Calculated properties

We ran MS-PBEl on Hf2NbTe6 (P-31c) and found that its density of states N(E) averaged over approximately E$_{F}$ ± 0.4 eV is 0.519 states/eV per atom. When Br (#64) is calculated with GW (G0W0 from r²SCAN), the calculated bandgap energy is 3.08 eV. We ran DFT (LDA) on SrRbSb (#194) and found that its elastic modulus C$_{33}$ is 48.57 GPa, its elastic modulus C$_{44}$ is 24.63 GPa, its Poisson's ratio (Hill) is 0.218, its speed of sound (longitudinal, polycrystalline) is 3.543 km s⁻¹, its transverse acoustic velocity v$_{T}$ in polycrystalline form is 2.128 km s⁻¹ and its Debye temperature (elastic) is 216.1 K. When Li$_{2}$Ba$_{2}$AsBi (#40) is calculated with DFT-HSE06, the calculated density is 5.250 g/cm³, the average nearest-neighbor distance is 2.956 angstrom, the lattice constant a is 9.074 angstrom, the cell length b is 16.62 angstrom and the c is 9.603 angstrom. When AlPtCuRu (#216) is calculated with DFT (LDA) (remark: doubtful), the net magnetization is 0.00 μ_B/atom. When D022 Pd$_{3}$Nb (#139) ((110) plane strained biaxially by +3%, remaining dimensions unchanged) is calculated with DFT-r2SCAN, the calculated bandgap energy is 0.00 eV. We ran DFT-r2SCAN on orthorhombic BaSi$_{2}$ (+1.5% biaxial strain parallel to (010)) and found that its harmonic mean of the directional hole effective masses is 0.558 m₀, its E$_{strain}$ is 2.317 meV per atom and its mean in-plane normal stress in the tension-positive convention is 0.853 GPa. We ran HSE06+D3(BJ) on C18H12P4 (P-1) (remark: doubtful) and found that its harmonic mean of the directional hole effective masses is 2.188 m₀. We ran r²SCAN+D3(BJ) on Al$_{2}$ZnLaSi (#107) (remark: doubtful: it includes the strain energy of another functional's geometry) and found that its ΔE$_{f}$ is -0.49 eV per atom. We ran DFT-HSE06 on SnLa$_{2}$SrO$_{6}$ (#146) (+1% biaxial strain parallel to (0001)) and found that its lattice constant a is 6.047 angstrom, its c is 15.07 angstrom, its calculated density is 6.058 g/cm³, its average nearest-neighbor distance is 2.188 angstrom, its shortest La nearest-neighbour distance is 2.342 angstrom and its longest La–X distance (X = first-shell neighbor) is 2.626 angstrom. When NbRh3 (P63/mmc) is calculated with DFT-HSE06, the density of states N(E) averaged over approximately E$_{F}$ ± 0.2 eV is 0.492 states/eV per atom. We ran DFT-PBEsol on Ge2Sn4Se5Te (P3m1) and found that its cell volume per atom is 25.5 Å3/atom. When Ca3Mg2Ge4 (C2/m) is calculated with DFT-r2SCAN, the mean distance between the magnesium site and the 4 closest atoms is 2.716 angstrom. We ran r²SCAN+D3(BJ) on Ta5Te2 (I4/mmm) and found that its density of states N(E) averaged over approximately E$_{F}$ ± 0.2 eV is 0.617 states/eV per atom. When MgSiO3 post-perovskite (Cmcm) (+2.4% uniaxial strain along [100]) is calculated with DFT-PBEsol, the cell volume per atom is 8.3 Å3/atom. When unstrained MgSiO3 (Pbca) is measured, the volume is 10.43 Å³/atom (diffraction). We ran PET-MAD-S 1.6 (machine-learned potential) on Ag$_{2}$Pd$_{5}$Sb (#139) and found that its B$_{0}$ is 130 GPa. We ran DFT-HSE06 on Nb$_{2}$ZrC$_{2}$ (#71) and found that its ΔE$_{f}$ is -0.82 eV per atom. When AgC$_{2}$N$_{3}$ (#63) (under uniaxial strain of +1% in the [001] direction) is calculated with DFT-PBEsol, the calculated bandgap energy is 2.57 eV. We ran DFT-r2SCAN on Cu$_{3}$AgCo$_{2}$ (#123) and found that its calculated density is 9.325 g/cm³, its average nearest-neighbor distance is 2.540 angstrom, its lattice constant a is 2.564 angstrom, its c is 11.28 angstrom and its mean distance between the cobalt site and the 12 closest atoms is 2.548 angstrom. We ran DFT-HSE06 on In3Al2Sb3As2 (Cm) and found that its threshold energy for strong absorption (10 per micrometer) is 2.094 eV, its optical reflectance for 589 nm light is 37.17 %, its optical constant n at 589 nm is 4.064, its extinction coefficient at 589 nm is 0.478, its optical constant n at 193 nm is 1.028 and its extinction coefficient at 193 nm is 2.426. When SnPbS$_{2}$ (#38) (-1% biaxial strain parallel to (001)) is calculated with RS-DDH, the calculated bandgap energy is 0.69 eV. When unstrained SnPbS2 (Pnma) is measured, the optical gap is 1.05 eV. We ran MACE-MPA-0 (machine-learned potential) on AgAu$_{5}$Pd$_{6}$ (#10) and found that its min. optical phonon freq. at Γ (imag. as negative) is 53.62 cm^-1. When t-ZrO$_{2}$ (+1.5% shear, axes [100] and [001]) is calculated with vdW-DF, the electron effective mass m* is 0.85 m₀. When ScAsO$_{3}$ (#160) is calculated with r²SCAN+D3(BJ), the cell volume per atom is 14.4 Å3/atom.